## Ba3Hf3O6(BO3)2 in P-62m
DD-r2SCANH with spin-orbit coupling results
computed band gap: 6.45 eV

## ScTi$_2$TaC$_4$ in R-3m
r2SCAN meta-GGA results
computed band gap: 0.00 eV

## V2Fe2RuTe in I4/mmm
r2SCANh results
computed band gap: 0.00 eV

## Ge$_7$As$_6$ in C2/m
HSE06 hybrid DFT results
computed band gap: 1.65 eV

## NaPaO3 in R3c
r2SCAN+rVV10 results
computed band gap: 3.55 eV

## orthorhombic Rb2MgSiTe2Se2 in Fmm2, No. 42
r2SCAN+rVV10 results
computed band gap: 2.15 eV

## Ba$_3$Ga$_2$N$_4$ in Pnna
TASK results
computed band gap: 3.05 eV

## triclinic WO$_3$
HSE06 hybrid DFT results
computed band gap: 2.99 eV
experiment: band gap = 2.6 eV (δ (triclinic), before transition to ε phase near -40 C)

## Sr$_7$Cu$_{16}$CdO$_{24}$ in P2/m
r2SCAN+U results
computed band gap: 1.51 eV

## Sm$_9$Si$_2$As$_8$ in R-3m
r2SCAN meta-GGA results
remark: 4f levels left out
computed band gap: 0.00 eV

## AlIrCl$_6$ in P2/c
HSE06 hybrid DFT results
computed band gap: 3.74 eV

## NaSr$_2$(SO$_4$)(SeO$_4$)(OH) in P3$_1$21
r2SCAN meta-GGA results
computed band gap: 3.97 eV

## CsZr$_2$N$_3$ in I4/mmm
HSE06 hybrid DFT results
computed band gap: 1.91 eV

## La$_2$OS$_2$ in R-3m
G0W0 with spin-orbit coupling results
computed band gap: 4.37 eV

## SrTa2O6 in P42/mnm
HSE06 hybrid DFT results
computed band gap: 3.93 eV
experiment: SrTa2O6 (Pnma): band gap = 4.4 eV (powder, diffuse-reflection absorption spectroscopy)

## LiAlSiTe$_4$ in I-4
HSE06 hybrid DFT results
computed band gap: 1.97 eV